First-principles data

- cubic perovskite CaSnO3 (space group Pm-3m): WC volume 12.9 Å³/atom [measured: volume = 12.28 Å³/atom (diffraction)]
- FeNiGe<sub>2</sub>O<sub>6</sub> (space group C2/c, No. 15): DFT-r2SCAN largest spin moment on one atom 3.650 μB